crystal; space group; system; theory; remark; volume [Å³ per atom]; measured
Co2 Yb1; Fd-3m, cubic; (001) in-plane biaxial strain of +3%; HSE06 hybrid DFT; doubtful; 18.0; unstrained Co2 Yb1 (Fd-3m): volume = 15.04 Å³/atom (diffraction)
Ir1 O4 V1; Cmmm, orthorhombic; -; PET-OMat-S (machine-learned potential); -; 10.7; -
Mo2 Ta5; R-3m, rhombohedral; -; PET-OMat-S (machine-learned potential); -; 17.4; -
ordered Cs0.5K0.5Br0.5I0.5; R3m, rhombohedral; -1% [0001] uniaxial strain; MS2; -; 46.5; -
Li1 Mg1 Y2; P4mm, tetragonal; -; LAK; -; 28.0; -
Ba1 Co1 O8 Si2 Sr2; P-3m1, trigonal; -; HSE06 hybrid DFT; -; 13.2; -
Nb1 Pt1 Si2; P4/nmm, tetragonal; -; r2SCAN meta-GGA; -; 15.3; -
Mg1 P1 Zn1; C2/m, monoclinic; -; mBEEF; -; 18.4; -
Au4 Ga2 La5 Y1; I4mm, tetragonal; -; r2SCAN meta-GGA; -; 26.2; -
Hg4 Mg2 S1 Se5; Cm, monoclinic; -; BEEF-vdW; -; 29.5; -
Li5Ag3; Cmmm; -; PET-OMat-S (machine-learned potential); doubtful: it relaxed to a cell whose proportions differ from the given one's by over 8%; 16.4; -
Ga1 Mg2; P-62m, hexagonal; -; r2SCAN meta-GGA; -; 19.6; Ga1 Mg2 (P-62c): volume = 20.15 Å³/atom (diffraction)
Cl4 Rb3 Tl1; I4/mmm, tetragonal; -; r2SCAN+D3(BJ)-ATM; -; 34.7; -
Li2TaNbO6; Amm2; +1% biaxial strain in the (001) plane; vdW-DF2; -; 14.9; -
K1 Na1 O1; Cmce, orthorhombic; -; r2SCAN meta-GGA; -; 19.5; -
alpha-VIr; Cmmm, orthorhombic; +1.2% [010] uniaxial strain; HSE06 hybrid DFT; -; 13.5; unstrained VIr (Cmmm): volume = 13.67 Å³/atom (diffraction)
chalcopyrite In0.5Ga0.5P; -; -; DFT-LDA; -; 22.2; -
ZrNi2Hg3; P6/mmm; -; r2SCAN+rVV10; -; 18.1; -
MgY2Ag; P4/mmm; -; PET-MAD-S 1.6 (machine-learned potential); -; 25.8; -
K4Rb2Au4BrCl; I-4m2; -; PBEsol+D3; -; 27.5; -
chalcopyrite MgSnAs2; I-42d, tetragonal; -; DFT (PBEsol); -; 27.5; -
Co1 Fe1 Ni5 Pt1; P4/mmm, tetragonal; -; HSE06 hybrid DFT; -; 11.8; -
Ag1 In1; Cmcm, orthorhombic; -; HSE06 hybrid DFT; -; 21.2; -
As2 Ga7 P2 Sb3; R3m, rhombohedral; -; r2SCAN meta-GGA; -; 24.6; -